CaInVF₆ (P312, No. 149), -2.25% uniaxial strain along [0001] by r²SCAN+rVV10 => V/N 17.0 Å^3/atom
Ba2AgSi (R3m) by DFT (r2SCAN) => electronic DOS in a window of about ±0.2 eV centered on the Fermi energy 0.552 states/eV per atom, average electron speed at the Fermi level 3.138 10⁵ m/s, direction-averaged ωp 1.900 eV, in-plane Drude plasma frequency 2.236 eV, unscreened plasma frequency along c 0.908 eV, direction-averaged ρλ 45.56 10⁻¹⁶ Ω m²
SnCdS₂ (P3m1, No. 156), on the lattice of SnHgS2 by WC (remark: doubtful) => average electron speed at the Fermi level 3.541 10⁵ m/s
ZrInGa₂ (I4̄m2, No. 119), on the lattice of ZrInAl2 by SCAN => electronic DOS in a window of about ±0.2 eV centered on the Fermi energy 0.283 states/eV per atom, average electron speed at the Fermi level 7.562 10⁵ m/s
MgAg₂SnS₄ (P4̄2m, No. 111) by PET-OMat-S (machine-learned potential) => elastic stiffness constant C44 22.04 GPa, VRH Poisson's ratio 0.357, longitudinal acoustic velocity (polycrystalline average) 4.197 km/s, polycrystalline shear wave velocity 1.979 km/s, ΘD (elastic) 228.7 K
AgGaCl₃Br (P1, No. 1) by DFT-PBEsol => bulk modulus 6 GPa
CoSn2 (I4/mcm), +1.5% uniaxial strain along [110] by LDA+SOC => calculated energy band gap 0.00 eV
Mg₂Zn₃S₃Te₂ (R3m, No. 160) by DFT-PBEsol (remark: without LO-TO splitting) => highest optical phonon frequency at Γ 384 cm^-1
BaNi2Si (Pmmn) by HSE12 => calculated energy band gap 0.00 eV
Zr₂CN (I4₁/amd, No. 141), on the lattice of Ti2CN by DFT (r2SCAN) => ρ(300 K) 6.3 μΩ·cm
Au₂AgZn (P4/mmm, No. 123) by hybrid DFT (HSE06) => minimum optical phonon frequency ω_min at the Γ point (imaginary modes negative) 64.35 cm^-1
CdHg₂ZnTe₄ (P4̄m2, No. 115) by PET-OMat-S (machine-learned potential) => elastic stiffness constant C44 21.95 GPa, VRH Poisson's ratio 0.306, longitudinal acoustic velocity (polycrystalline average) 2.927 km/s, polycrystalline shear wave velocity 1.549 km/s, ΘD (elastic) 157.8 K
Al₃B₂NP₄ (R3m, No. 160) by hybrid DFT (HSE06) => calculated energy band gap 0.75 eV
Sc₂IrZn (Fm3̄m, No. 225) by LAK => calculated energy band gap 0.00 eV
Au2InGaO4 (P-6m2) by DFT (r2SCAN) => density 9.992 g/cc, mean distance to the closest neighbouring atom 2.069 angstrom, unit cell dimension a 3.153 angstrom, c-axis length 24.81 angstrom, avg. NN distance at the Au site (2 neighbors) 2.069 angstrom
AuCuF6 (R-3) by DFT-PBEsol (remark: doubtful: two programs disagree under PBEsol) => bulk modulus 26 GPa
Ta3MnS8 (R-3m) by hybrid DFT (HSE06) => largest atomic spin magnetic moment 4.228 μ_B
BaMg2S3 (Immm) by DFT-PBEsol => conduction-band effective mass 0.43 m₀
beta-NaFeO2-type zinc germanium nitride, +0.75% biaxial strain in the (001) plane by SOGGA11 => calculated minimum direct energy gap 2.039 eV [expt.: unstrained ZnGeN2 (Pna21): band gap = 3.42 eV (powder)]
Ga₃P₂As (I4̄m2, No. 119), -1% biaxial strain in the (001) plane by DFT-PBEsol => calculated energy band gap 1.26 eV
MnFe₂Ni (I4/mmm, No. 139) by DFT (LDA) (remark: doubtful) => electronic DOS in a window of about ±0.2 eV centered on the Fermi energy 1.058 states/eV per atom, average electron speed at the Fermi level 2.503 10⁵ m/s, spin polarization ratio near the Fermi energy -22.91 %, largest atomic spin magnetic moment 1.905 μ_B
MgZn₃Se₄ (P3m1, No. 156) by GW (G0W0 from r²SCAN) => calculated minimum direct energy gap 2.863 eV
Ta₄C₃O (Pm3̄m, No. 221) by hybrid DFT (HSE06) (remark: doubtful: it includes the strain energy of another functional's geometry) => E_mix (ref. TaC and TaO, both Fm3̄m) -51.87 meV atom⁻¹
MgY2SiO6 (I4/m) by MS-PBEl => V/N 10.4 Å^3/atom